With PBE, we obtain for AuCuMn2Sb2 (gold copper manganese antimonide) (space group Cm, #8) (under uniaxial strain of +1% in the [001] direction) a computed band gap of 0.00 eV. Calculations on WSSe (space group P-6m2) with SCAN yield a computed smallest direct gap of 0.964 eV. In the lab, WSSe (alloy, P63/mmc) shows an optical gap of 1.77 eV (1 layer, micro-photoluminescence peak). Calculations on KBiZr2O6 (potassium bismuth zirconium oxide) (space group Pmm2, #25) (10 GPa) with PBE yield a lattice constant a of 4.045 Å, a lattice constant b of 8.242 Å, a lattice constant c of 4.143 Å, a density of 6.330 g/cm³, a mean distance to the nearest neighbour of 2.128 Å and a shortest distance from O to its first shell of neighbours of 1.976 Å. Calculations on TaSnS3Se (space group P3m1) with PBE+D3(BJ) yield a formation energy of -0.62 eV per atom. Calculations on rocksalt potassium chloride with r2SCAN yield a computed smallest direct gap of 5.836 eV. As measured, KCl (Fm-3m) has a band gap of 8.4 eV (direct). Calculations on cubic perovskite cesium cadmium fluoride (sheared by +2.4% between the [001] and [110] axes) with PBE yield an energy relative to the unstrained cell of 0.692 meV/atom and a shear stress of 0.488 GPa. Calculations on SrAl2HfO6 (strontium aluminum hafnium oxide) (space group P4/mmm, #123) with revTPSS (remark: doubtful: it includes the strain energy of another functional's geometry) yield a formation energy of -3.01 eV per atom. Calculations on HfW2TaSi4 (hafnium tungsten tantalum silicide) (space group Pm, #6) with r2SCAN yield a mean distance from the Ta site to its 7 nearest neighbours of 2.669 Å. With PBE+D2, we obtain for corundum-type vanadium trioxide a largest spin moment on one atom of 0.901 μB. Experiment gives V2O3 (R-3c) an ordered moment of 1.2 μB (for V). Calculations on Te3MoO12 (space group Pmm2, #25) (lattice fixed to that of W3MoO12) with LDA yield a density of states within about 0.4 eV of the Fermi level of 0.210 states/eV per atom. With r²SCAN+rVV10, we obtain for Sr2ZrRuO6 (strontium zirconium ruthenium oxide) (space group I4/m, #87) a density of states within about 0.2 eV of the Fermi level of 0.276 states/eV per atom, a spin polarisation near the Fermi level of -100 % and a largest spin moment on one atom of 1.492 μB. With LDA, we obtain for AgCuAl6 intermetallic (space group P4/mmm, #123) ((001) biaxial strain, ε = -0.8%) a density of states within about 0.2 eV of the Fermi level of 0.340 states/eV per atom, an energy relative to the unstrained cell of 0.963 meV/atom and a mean in-plane stress, positive in tension of -1.359 GPa. With PBE0, we obtain for ordered AlP0.5As0.5 (space group Pm, #6) (lattice fixed to that of Ga2PAs) a computed smallest direct gap of 2.698 eV. With PBE+D3(BJ), we obtain for HfPtVTe6 (space group P3m1) a volume of 25.9 Å³ per atom. With PW91, we obtain for Mg5Ag (space group R32) a formation energy of -0.08 eV per atom. Calculations on C (space group Fd-3m) (+3.6% shear strain between [110] and [001]) with GW (G₀W₀@PBE) yield a computed smallest direct gap of 6.736 eV. Experimentally, unstrained C (diamond, Fd-3m) has a smallest direct gap of 7.02 eV (single crystal, 295 K, reflectance). With PET-MAD-S 1.6 (machine-learned potential), we obtain for zirconium orthosilicate (space group Cmmm, #65) a shear modulus (Hill average) of 136.0 GPa and a Young's modulus (Hill average) of 345.6 GPa. Experimentally, ZrSiO4 (phase not stated) has a shear modulus of 109 GPa (isotropic average) and a Young's modulus of 195 GPa (298 K). With PBEsol, we obtain for CoAg3 intermetallic (space group Pmm2, #25) (under uniaxial strain of +3% in the [100] direction) a volume of 15.4 Å³ per atom. Calculations on FeCoPt intermetallic (space group I4mm, #107) (lattice fixed to that of FeCoNi) with PBE (remark: doubtful) yield a density of states within about 0.2 eV of the Fermi level of 1.052 states/eV per atom and a spin polarisation near the Fermi level of -36.51 %. Calculations on Lu4Ti3O12 (lutetium titanium oxide) (space group R-3, #148) (16 GPa) with HSEsol yield a computed band gap of 4.21 eV. Calculations on Ba2YCu3O8 (barium yttrium copper oxide) (space group P4/mmm, #123) (8 GPa) with r2SCAN yield a lattice constant a of 3.835 Å, a lattice constant c of 11.15 Å, a density of 6.906 g/cm³, a mean distance to the nearest neighbour of 2.074 Å, a shortest distance from Y to its first shell of neighbours of 2.361 Å and a longest distance from Y to its first shell of neighbours of 2.361 Å. Calculations on Y2Re4SnGeC2 (space group Amm2, #38) with PET-OMat-S (machine-learned potential) yield a shear modulus (Hill average) of 52.96 GPa and a Young's modulus (Hill average) of 144.4 GPa. With GW (G₀W₀@PBE), we obtain for wurtzite gallium(III) arsenide (space group P63mc, #186) a computed smallest direct gap of 1.283 eV. In experiments on GaAs (zincblende, F-43m), the band gap is 1.42 eV (300 K, spectroscopic ellipsometry). Calculations on Ba2SI2 (space group Ibam, #72) (under uniaxial strain of +3% in the [010] direction, other dimensions fixed) with PBE+D3 yield a computed smallest direct gap of 2.773 eV. Calculations on GaBSb2 (space group R3m) with PBE yield a volume of 24.4 Å³ per atom. With PW91, we obtain for Y3Sc2GaN6 (space group P3m1) a hole mass (harmonic mean over directions) of 0.526 m_e. Calculations on HfZrNbGeO8 (space group I-4, #82) with MACE-MPA-0 (machine-learned potential) yield an elastic constant C44 of 37.58 GPa. With PBE, we obtain for MgSiO3 (space group R32) (+1.2% uniaxial strain along [1-100]) (remark: doubtful) a hole mass (harmonic mean over directions) of 2.622 m_e. Calculations on ZrTiO4 (space group I-4m2) (+3% uniaxial strain along [001]) with CHGNet 0.3.0 (machine-learned potential) yield a volume of 13.4 Å³ per atom. Calculations on InAl2P3 (space group P3m1) (on the lattice of InAl2As3) with GW (G₀W₀@PBE) yield a computed band gap of 1.92 eV. With HSE06, we obtain for a sheet of Al2SeS (on the lattice of Ga2SeS) an ionization potential of 6.51 eV. With PBEsol, we obtain for tungsten mononitride (space group P63mc, #186) ((0001) biaxial strain, ε = +3%) a volume of 12.0 Å³ per atom. In experiments on unstrained WN (P-6m2), the volume is 10.23 Å³/atom (diffraction).